Calculated properties

- triclinic Rb2TeSeS4 (P1, triclinic): hybrid DFT (HSE06) volume 32.6 Å³/atom
- monoclinic Ba3Au2Zn2As4 (C2/m, monoclinic): DFT (PBEsol) volume 25.4 Å³/atom
- GeBi3O7 (C2221): SevenNet-l3i5 (machine-learned potential) volume 14.1 Å³/atom
- tetragonal Y5Cd (P4/mmm, tetragonal): DFT (r2SCAN) volume 31.1 Å³/atom
- tetragonal La2PdO2 (I4/mmm, tetragonal): r²SCAN+D3(BJ)-ATM volume 20.4 Å³/atom
- orthorhombic HfZrNi3 (Cmc21, orthorhombic): hybrid DFT (HSE06) volume 15.0 Å³/atom
- monoclinic Ag6Al (C2/m, monoclinic): MACE-MPA-0 (machine-learned potential) volume 17.6 Å³/atom
- orthorhombic Ta5Pd (Cmmm, orthorhombic): DFT (PBEsol) volume 17.1 Å³/atom
- rhombohedral Sr3LiAu2Sn3 (R32, rhombohedral): DFT (r2SCAN) volume 27.3 Å³/atom
- rhombohedral CaZrO3 (R-3, rhombohedral): rigid-ion Morse (force field) volume 13.9 Å³/atom; vs measured: CaZrO3 (Pm-3m): volume 12.99 Å³/atom (diffraction)
- rhombohedral WO3 (R-3c, rhombohedral): DFT (PBEsol) (remark: doubtful: two programs disagree under PBEsol) volume 13.5 Å³/atom; vs measured: WO3 (P21/c): volume 13.22 Å³/atom (diffraction)
- Ca2RuIrO6 (C2/m): DFT (r2SCAN) volume 11.3 Å³/atom
- Sc2RhZn (Fm-3m): DFT (r2SCAN) volume 17.5 Å³/atom
- CsRb3Li4Si2O8 (P1): DFT (r2SCAN) volume 14.6 Å³/atom
- rhombohedral La8P3NS3 (R-3m, rhombohedral): GAM volume 28.1 Å³/atom
- tetragonal NaHg2GaO4 (I-42m, tetragonal): hybrid DFT (HSE06) volume 15.4 Å³/atom